Simulation summary

| Compound | Symmetry | System | Functional | Remark | Theoretical energy band gap [eV] | observed |
|---|---|---|---|---|---|---|
| Sn4As3(10-11) slab | R-3m, No. 166 | d_slab = 7.0 Å | PBE+D3(BJ) | - | 0.00 | bulk Sn4As3 (laitakarite type, R-3m): band gap = 0 eV (a metal, no gap) |
| NaCl-type tin selenide(001) slab | - | d_slab = 14.9 Å | PW91 | doubtful: the gap is so narrow that the bands may be crossed or inverted | 0.08 | bulk SnSe (orthorhombic distorted rock salt): band gap = 0.9 eV (300 K, indirect) |
| AuAlS3 | Cc | - | HSE06@PBE | - | 0.98 | - |
| Si2GeO6 | C222, No. 21 | - | hybrid DFT (HSE06) | - | 6.40 | - |
| MgCd3S2Se2 | Cm | (010) surface, 6.3 Å film | HSE06@PBE | - | 2.77 | - |
| 4H-silicon carbide(10-10) slab | - | d_slab = 10.7 Å, hydrogen termination | HSE06@PBE | - | 3.58 | bulk SiC (4H, P63mc): band gap = 3.26 eV (indirect) |
| PbSiCS | R3m, No. 160 | - | DFT (r2SCAN) | - | 0.72 | - |
| MgZnO2 | P4/mmm | - | DFT (PBE) | - | 1.49 | MgZnO2 (alloy, P63mc): band gap = 4.5 eV (film) |
| CsPbBr2Cl | P4/mmm | - | rSCAN | - | 2.01 | CsPbBr2Cl (alloy, Pnma): band gap = 2.59 eV |
| C54 TiSi2 | Fddd | (001) surface, 8.5 Å film | DFT (PBE) | - | 0.00 | bulk TiSi2 (face-centred orthorhombic, Fddd): band gap = 0 eV (a metal, no gap) |
| InGaSe2 | R3m | sheet, 2 layers | DFT (LDA) | - | 0.90 | - |
| Ba2SrTi3O9 | Cmmm, No. 65 | - | mBJ | - | 2.72 | - |
| rutile hafnium oxide(001) slab | P42/mnm, No. 136 | d_slab = 8.0 Å | DFT (PBE) | - | 3.21 | bulk HfO2 (monoclinic, P21/c): band gap = 6.0 eV (approximate) |
| Sb4SeTe5 | C2/m | - | r2SCAN+D3(BJ) | doubtful: the gap is so narrow that the bands may be crossed or inverted | 0.13 | - |
| InGaAlN3 | P21 | (001) surface, 14.7 Å film | HSE06@PBE | - | 2.82 | - |
| disilicon dinitride oxide(110) slab | Cmc21, No. 36 | d_slab = 18.8 Å | HSE06@PBE | - | 5.29 | - |
| CoAuSi2 | Pmc21, No. 26 | - | DFT (LDA) | - | 0.00 | - |
| CrRuCuIn | P4mm | (110) surface, 9.1 Å film | DFT (PBEsol) | not the ground state; doubtful | 0.00 | - |
| AlInO3 | R3c, No. 161 | - | HSE06@PBE | - | 4.04 | - |
| InAlBAs3 | P3m1 | (11-20) surface, 7.9 Å film | WC | - | 0.86 | - |
| lanthanum yttrium oxide(11-20) slab | P3m1, No. 156 | d_slab = 3.8 Å | DFT (PBEsol) | - | 2.94 | - |
| magnesium oxide | Fm-3m, No. 225 | - | GLLB-SC | - | 8.40 | band gap = 7.8 eV (magnesia) |
| Ge2Sb4SeTe7 | Cm, No. 8 | ultrathin sheet, 1L | GLLB-SC | - | 0.93 | - |
| tetragonal barium peroxide(001) slab | I4/mmm, No. 139 | d_slab = 13.7 Å | HSE06@PBE | - | 3.99 | - |
| TiGe2O6 | C2, No. 5 | - | PBE0 | - | 6.80 | - |
| lithium | - | (110)-oriented film, ~10 Å thick, outermost Li replaced by Ag | DFT (r2SCAN) | - | 0.00 | - |
| lonsdaleite (C) | P63/mmc | - | DFT (PBEsol) | - | 3.05 | C (phase not stated): band gap = 5.4 eV |
| BaSrHf2O6 | Imm2, No. 44 | - | r2SCAN0 | - | 6.49 | - |
| TaAsP(100) slab | C2/m, No. 12 | d_slab = 8.0 Å | DFT (r2SCAN) | - | 0.00 | - |
| scheelite-type silver perrhenate(001) slab | - | d_slab = 5.7 Å | HSE06@PBE | - | 3.73 | - |
| HgZnSeTe(11-20) slab | P3m1, No. 156 | d_slab = 8.6 Å | hybrid DFT (HSE06) | - | 1.92 | - |
| orthorhombic GeS | Pnma | - | HSE06@PBE | - | 1.66 | band gap = 1.6 eV |